* Si2 Ti1 W1 in P4mm, #99: LAK energy of formation -0.24 eV/atom
* α-O in C2/m, #12, at 3 GPa: rVV10 (remark: without LO-TO splitting) top optical phonon 1504 cm-1
* Bi1 Cl1 Sr2 in R-3m, #166: BEEF-vdW hole mass (harmonic mean over directions) 0.346 m_e, shear modulus (Hill average) 9.62 GPa, Young's modulus (Hill average) 24.84 GPa, elastic constant C11 39.91 GPa, elastic constant C12 17.70 GPa
* Cu1 O1 in P42/mmc, #131: r2SCAN volume 10.7 Å³/atom; vs expt.: Cu1 O1 (C2/c): volume = 10.13 Å³/atom (diffraction)
* Au1 C2 K1 in P42/mmc, #131: r2SCAN+D4 volume 24.1 Å³/atom
* W3Ir in Pm-3n, on the lattice of Cr3Ir: PBEsol (remark: without LO-TO splitting) top optical phonon 410 cm-1
* Ba2 O6 Pb1 Sn1 in R3, #146: PBEsol (remark: doubtful) hole mass (harmonic mean over directions) 2.212 m_e
* Al3 Ir1 Ti1 W1 in Amm2, #38: r2SCAN+SOC density of states within about 0.2 eV of the Fermi level 0.539 states/eV per atom
* C1 N5 Nb6 in Amm2, #38: r2SCAN electron-phonon coupling constant λ 0.209, electrons' mean free path at 300 K 14.46 nm
* Pb1 Sr4 Te5 in I4/mmm, #139: PET-OMat-S (machine-learned potential) energy of formation -1.48 eV/atom
* As2 Ba1 Mg1 Sr1 in Cmc21, #36: r2SCAN lattice constant a 4.543 Å, lattice constant b 17.57 Å, lattice constant c 7.668 Å, density 4.333 g/cm³, mean distance to the nearest neighbour 2.899 Å
* Ba1 Lu4 O9 Sr2 in R3, #146: PBEsol bulk modulus 125 GPa